Crystal; Symmetry; Case; Functional; Remark; Result; lab value
C₈H₁₀N₂O₆; P1, triclinic; 1.5 GPa; MS-B86bl; -; electron effective mass 4.45 m_e; -
strontia; P6₃/mmc, hexagonal; biaxial ε_∥ = -2%, (11-20) plane; DFT-HSE06; -; volume 16.5 Å³/atom; unstrained SrO (Fm-3m): volume 14.99 Å³/atom (diffraction)
RbVN2; Fd-3m; -; DFT-PBEsol; -; "Poisson's ratio (Hill average) 0.350; longitudinal speed of sound in a polycrystal 6.406 km/s; transverse speed of sound in a polycrystal 3.080 km/s; elastic Debye temperature 397.6 K"; -
β-silver(I) molybdate; -; -; AM05; -; calculated smallest direct gap 1.976 eV; optical gap 3.38 eV (the highest of five samples, the lowest being 3.30 eV, at an unstated temperature, by diffuse reflectance, on a powder)
beta-NiGa; -; -; GAM; -; volume 12.3 Å³/atom; volume 12.09 Å³/atom (diffraction)
Hg2ZnTe3; P-3m1; -; DFT-HSE06; -; volume 26.6 Å³/atom; -
C₈H₄Cr₂S₈P₂; Cmce, orthorhombic; -; rVV10; without LO-TO splitting; highest zone-center phonon 2355 cm-1; -
LuSnO; P4/nmm, tetragonal; -; PBEsol+U; -; density of states within about 0.2 eV of the Fermi level 0.198 states/eV per atom; -
Hg₃Zn₂Se₅; Cm, monoclinic; +1% strain applied along the [100] axis; DFT-r2SCAN; -; volume 26.7 Å³/atom; -
Mg3Al2P4; C2/c; at 6 GPa; AM05; -; calculated smallest direct gap 1.362 eV; -
Sr₂Fe₂OSe₂F₂; I4/mmm, tetragonal; ferromagnetic (101) sheets with alternating magnetization; BEEF-vdW; doubtful: the gap is so narrow that the bands may be crossed or inverted; calculated smallest direct gap 0.189 eV; -
MgVSe₂; C2/m, monoclinic; -; MS-PBEl; -; formation energy -1.02 eV/atom; -
Zr₂TaS₅Te; Cm, monoclinic; biaxial ε_∥ = -0.5%, (001) plane; HSE06+D3(BJ); -; volume 21.3 Å³/atom; -
Mn₂Pt₃Al; P4mm, tetragonal; -; DFT-PBEsol; -; "density of states within about 0.2 eV of the Fermi level 0.603 states/eV per atom; spin polarisation near the Fermi level 25.51 %; largest spin moment on one atom 3.424 μB"; -
K₃SF; Pm-3m, cubic; -; DFT-PBEsol; -; formation energy -1.68 eV/atom; -
La₂HfSn₂; Immm, orthorhombic; -; DFT-HSE06; -; "density of states within about 0.2 eV of the Fermi level 0.519 states/eV per atom; shear modulus (Hill average) 42.55 GPa; Young's modulus (Hill average) 105.6 GPa; Poisson's ratio (Hill average) 0.241; longitudinal speed of sound in a polycrystal 4.038 km/s; transverse speed of sound in a polycrystal 2.358 km/s"; -
MoCu₃; P6₃/mmc, hexagonal; -; EAM (force field); -; volume 12.9 Å³/atom; -
Co₃CuN; Pm-3m, cubic; -; vdW-DF-C09; -; magnetic moment 0.70 μB/atom; -
TaTiSi4; P2/c; +0.75% biaxial strain in the (100) plane; DFT-HSE06; -; calculated band gap 0.00 eV; -
GeSc₂Se₂Te₂; R-3m, rhombohedral; -; DFT-r2SCAN; -; "density 4.548 g/cm³; mean distance to the nearest neighbour 2.674 Å; lattice constant a 3.861 Å; lattice constant c 48.84 Å; mean distance from the Sc site to its 6 nearest neighbours 3.220 Å"; -
epsilon-cobalt; P4₁32, cubic; biaxial ε_∥ = -4.5%, (110) plane; PET-OMat-S (machine-learned potential); -; "energy relative to the unstrained cell 46.72 meV/atom; mean in-plane stress, positive in tension -16.13 GPa"; -
Al₅P₄As; R-3m, rhombohedral; -; DFT-r2SCAN; -; volume 16.5 Å³/atom; -
epsilon-triiron nitride; -; -; DFT-PBEsol; -; "density 7.792 g/cm³; mean distance to the nearest neighbour 1.877 Å; lattice constant a 4.578 Å; lattice constant c 4.263 Å; mean distance from the Fe site to its 2 nearest neighbours 1.877 Å"; density 7.36 g/cm³, a = 4.698, c = 4.379 Å
Mg₁₀N₄SeS₃; P1, triclinic; -; PET-OMAD-S (machine-learned potential); -; bulk modulus 87 GPa; -